DFT results

Calculations on hexagonal WMoS4 (P-6m2) (+3% (0001) biaxial strain) with GFN1-xTB (tight binding) (remark: doubtful: it relaxed to a cell whose proportions differ from the given one's by over 8%) yield a calculated minimum direct band gap of 0.827 eV. Experimentally, unstrained Mo0.5W0.5S2 (alloy, 2H, P63/mmc) has a smallest direct gap of 1.94 eV (80 K, reflectance spectroscopy). With DFT-r2SCAN, we obtain for monoclinic Ni3GeSi2 (Pm) (-2% uniaxial strain parallel to [001]) a length of lattice vector a of 5.644 Å, a b-axis lattice constant of 3.238 Å, a unit-cell edge length c of 7.829 Å, a ρ_calc of 7.088 g/cm³, a mean distance to the closest neighbouring atom of 2.329 Å and a shortest center-to-vertex distance in the Ni coordination polyhedron of 2.291 Å.